Simulation summary

With rev-vdW-DF2, we obtain for As1 In3 P1 Sb1 (space group Imm2, orthorhombic) a V/N of 30.7 Å³ per atom. With DFT (PBEsol), we obtain for Mo1 Na2 O4 (space group Fd-3m, cubic) (+2% (001) biaxial strain, out-of-plane dimension fixed) (remark: without LO-TO splitting) a highest-frequency Γ mode without LO–TO splitting of 885 cm^-1. Measurements on unstrained Mo1 Na2 O4 (cubic spinel, Fd-3m) find a highest zone-centre phonon of 888 cm⁻¹ (powder, 300 K, Raman spectroscopy). With MACE-MPA-0 (machine-learned potential), we obtain for a sheet of InTe (on the lattice of InSe) a minimum optical phonon frequency ω_min at the Γ point (imaginary modes negative) of 32.41 cm^-1. Calculations on Ir1 Mo4 Nb2 Pt1 (space group Pm, monoclinic) (uniaxial strain ε = +1.6% along [010]) with DFT-LDA yield a longest Pt bond length in the first coordination shell of 2.839 Å and an average lateral strain of -0.390 %. Calculations on As2 Ba2 Mn3 O2 (space group I4/mmm, tetragonal) (using the Ba2Zn3As2O2 cell parameters) with DFT (PBEsol) (remark: doubtful) yield a D(E) averaged from about 0.2 eV below to about 0.2 eV above E_F of 0.540 states/eV per atom and a near-E_F spin polarization of -33.49 %. Calculations on ordered Mg0.5Zn0.5Sn0.5Ge0.5O3 (space group R3, rhombohedral) (under 6 GPa) with DFT (PBEsol) yield a directionally averaged hole effective mass (harmonic mean) of 2.071 m0. With DFT (PBEsol), we obtain for B6 Ba2 Co1 O12 (space group R-3, rhombohedral) a V/N of 11.2 Å³ per atom. When it is measured, the volume is 11.51 Å³/atom (diffraction). Calculations on Mg7 S6 Se1 (space group Imm2, orthorhombic) with DFT (PBEsol) yield a theoretical smallest direct gap of 2.812 eV. With AM05, we obtain for B4 W1 (space group Immm, orthorhombic) a D(E) averaged from about 0.2 eV below to about 0.2 eV above E_F of 0.078 states/eV per atom. With BLYP, we obtain for Co2 O1 S1 (space group P-6m2, hexagonal) (remark: doubtful) a D(E) averaged from about 0.2 eV below to about 0.2 eV above E_F of 0.812 states/eV per atom. With DFT (PBE), we obtain for Ta3AlC2 MAX phase an a-axis length of 3.101 Å, a lattice constant c of 19.28 Å, a calculated density of 12.28 g cm⁻³, a mean NN distance of 2.310 Å, a d_min(C–first shell) of 2.193 Å and a longest C bond length in the first coordination shell of 2.223 Å. In the lab, Ta3AlC2 (P63/mmc) shows a = 3.09, c = 19.16 Å and a density of 12.2 g/cm³ (theoretical density from lattice parameters). With DFT (PBEsol), we obtain for an isolated sheet of Cu1 O2 Sn1 (uniaxially strained by +1% along a shortest lattice vector) (remark: doubtful) a D(E) averaged from about 0.2 eV below to about 0.2 eV above E_F of 0.228 states/eV per atom and a uniaxial stress as force per unit width (positive for tension) of 0.648 N/m. Calculations on C4 Ti3 V5 (space group P3m1, trigonal) with PET-OMat-S (machine-learned potential) (remark: without LO-TO splitting) yield a highest-frequency Γ mode without LO–TO splitting of 677 cm^-1. Calculations on Fe3 Ge2 Mn3 (space group R-3m, rhombohedral) with SevenNet-l3i5 (machine-learned potential) yield a formation energy per atom of -0.15 eV per atom. With SevenNet-0 (machine-learned potential), we obtain for Bi1 La4 Sb3 (space group Pm-3m, cubic) (uniaxial strain ε = -1.5% along [001]) an energy difference ΔE with respect to the unstrained lattice of 2.675 meV per atom and a uniaxial stress (+ tensile, − compressive) of -1.644 GPa. Calculations on VPt3 (space group Pm-3m) (-1% biaxial strain in the (111) plane) with WC yield a magnetic moment per atom of 0.32 μB per atom. In the lab, unstrained VPt3 (Pm-3m) shows a saturation moment per atom of 0.025 μB (4.2 K, high-field magnetization to 150 kOe).